Calculated properties

orthorhombic ordered Hf2TiSi0.5Ge1.5 in Amm2, No. 38 (+1.2% uniaxial strain along [100]) was studied in BLYP, where its calculated energy gap equals 0.0 eV.

Within rev-vdW-DF2, orthorhombic boron monosulfide in Fmm2, No. 42 (on the lattice of BSe) is found to have a calculated energy gap of 1.6 eV. As measured, BS (rhombohedral (r-BS), R-3m) has an optical gap of 3.1 eV (powder, absorption onset at 400 nm, p-type, UV-vis absorption).

monoclinic HfPt2Se6 in C2/m, No. 12 was studied in HSE12s, where its calculated energy gap equals 1.1 eV.

monoclinic C16H11BrO in P21/c, No. 14 was studied in HSE06+D3, where its calculated energy gap equals 2.7 eV.

Within PBEsol+DMFT, NbIrCuAl in P-43m is found to have a calculated energy gap of 0.0 eV.

CF2OS in P21/c (-0.75% biaxial strain in the (010) plane) was studied in r²SCAN+rVV10, where its calculated energy gap equals 3.6 eV.

Within DFT-LDA, trigonal HfVPb3S10 in P3m1, No. 156 (on the lattice of HfVSn3S10) is found to have a calculated energy gap of 0.0 eV.

Within HSE06@PBE, orthorhombic Al2GaP2As in Imm2, No. 44 is found to have a calculated energy gap of 2.1 eV.

TiW2Al5 in P4/mmm (+1% uniaxial strain along [110], other dimensions held) was studied in LAK, where its calculated energy gap equals 0.0 eV.

Within DD-PBE0, zircon lutetium orthovanadate is found to have a calculated energy gap of 5.1 eV. Measurements on it find a band gap of 3.76 eV (optical absorption).

tetragonal Mg2Pt2ZnIn in P-4m2, No. 115 (at 8 GPa) was studied in r2SCAN meta-GGA, where its calculated energy gap equals 0.0 eV.

Within DFT (PBEsol), hexagonal CoCu7 in P-6m2, No. 187 (on the lattice of Cu7Ag) is found to have a calculated energy gap of 0.0 eV.

hexagonal Re2GaC in P63/mmc, No. 194 (at 10 GPa) was studied in r2SCAN meta-GGA, where its calculated energy gap equals 0.0 eV.

Within HSE06 hybrid DFT, trigonal Pb3Nb2TiO9 in P-3m1, No. 164 (on the lattice of Ba3Nb2TiO9) is found to have a calculated energy gap of 0.0 eV.

Within HISS, tetragonal ordered Hf0.5Ti0.5Zr2Si2 in P4/m, No. 83 is found to have a calculated energy gap of 0.0 eV.

monoclinic Mg3Zn3S2Se4 in Cm, No. 8 was studied in HSE06 hybrid DFT, where its calculated energy gap equals 3.1 eV.